Calculated properties

As measured, Cu3SbS4 (I-42m) has a band gap of 0.74 eV (famatinite, 298 K). According to HSE06, famatinite (Cu3SbS4) (remark: doubtful) has a calculated band gap of 0.43 eV.

Experiment gives unstrained TiS2 (1T, P-3m1) a band gap of 0.17 eV. At the SCAN+rVV10 level, 1T-TiS2 (applied [11-20]–[1-100] shear of +2.25%) (remark: doubtful: so small a gap may close between the k-points) shows a calculated band gap of 0.06 eV.

According to r2SCAN50, Mg2LaNbO6 (space group R3) has a calculated band gap of 8.56 eV.

At the HSE03 level, In2Al2N3P (space group Cm) (+0.5% strain applied along the [001] axis) shows a calculated band gap of 0.37 eV.

At the r2SCAN+rVV10 level, HfZr2Pt3Ga3 (space group Amm2) shows a calculated band gap of 0.00 eV.

According to PBEsol+SOC, Hf3Co (space group P4/mmm) has a calculated band gap of 0.00 eV.

Experiment gives unstrained NiSi (Pnma) a band gap of 0 eV (a metal, no gap). At the HSE06 level, NiSi (space group Imma) (lattice fixed to that of NiAl) shows a calculated band gap of 0.00 eV.

According to r²SCAN, In5AlAs3Bi3 (space group P3m1) (-2% strain applied along the [11-20] axis) has a calculated band gap of 0.00 eV.